{"formula": "TiHfPb₂O₆", "sg": "Fm3̄m, cubic", "xc": "r2SCAN", "volume per atom [Å^3/atom]": 13.1}
{"formula": "CoCdF₄", "sg": "I4₁/a, tetragonal", "xc": "PBE+U", "maximum site-projected spin moment [μB]": 2.790}
{"formula": "CsKCl2", "sg": "Cmcm", "xc": "PET-MAD-S 1.6 (machine-learned potential)", "volume per atom [Å^3/atom]": 35.9}
{"formula": "MnHfC", "sg": "I4̄m2, tetragonal", "case": "on the lattice of NbMnC", "xc": "PBE", "calculated bandgap energy [eV]": 0.00}
{"formula": "MoTiN₂", "sg": "Cc, monoclinic", "xc": "PBE", "volume per atom [Å^3/atom]": 9.9}
{"formula": "β-cristobalite silica", "sg": "Fd3̄m, cubic", "experiment": "SiO2 (amorphous, fused silica): band gap = 9.0 eV (298 K)", "xc": "LAK", "calculated bandgap energy [eV]": 5.57}
{"formula": "SnAsGe₂", "sg": "Pmm2, orthorhombic", "xc": "PBEsol", "density [g/cm3]": 6.755, "mean distance to the closest neighbouring atom [Å]": 2.756, "lattice parameter a [Å]": 5.361, "b [Å]": 5.383, "length of lattice vector c [Å]": 2.887, "average As-site bond length (6 nearest neighbors) [Å]": 2.808}
{"formula": "ThTi2O6", "sg": "C2/c", "experiment": "ThTi2O6 (C2/m): formation enthalpy = -3097 kJ/mol (298 K, oxide melt drop solution calorimetry)", "xc": "BLYP", "remark": "doubtful: it includes the strain energy of another functional's geometry", "formation energy [eV/atom]": -3.50}